Computed values

CsH2I (space group Pmmn) (+2.4% biaxial strain in the (001) plane) was studied in mBEEF, where its calculated direct band gap equals 5.202 eV.
Within DD-RSH-CAM, cubic AlSb is found to have a calculated direct band gap of 2.117 eV. In the lab, it shows a smallest direct gap of 2.22 eV.
Within rev-vdW-DF2, GeSb2S2Te2 (space group R3m) (+1.2% shear strain between [11-20] and [0001]) (remark: doubtful: the gap is so narrow that the bands may be crossed or inverted) is found to have a calculated direct band gap of 0.034 eV.
Within B1WC, hexagonal CdSe (+2% biaxial strain in the (10-10) plane, other dimensions held) is found to have a calculated direct band gap of 1.309 eV. As measured, unstrained CdSe (hexagonal, P63mc) has a band gap of 1.75 eV.
InAl4As4Sb (space group R3m) was studied in HSEsol, where its calculated direct band gap equals 1.229 eV.
Rb2AcBiS4 (space group P2/m) (at 6 GPa) was studied in DD-RSH-CAM, where its calculated direct band gap equals 3.438 eV.
Within HSE06, Ca2MgAsClI2 (space group Pm) is found to have a calculated direct band gap of 1.933 eV.
Cs2PdSe2 (space group Immm) (on the lattice of Cs2PdS2) was studied in r2SCAN+D3(BJ)-ATM, where its calculated direct band gap equals 1.721 eV.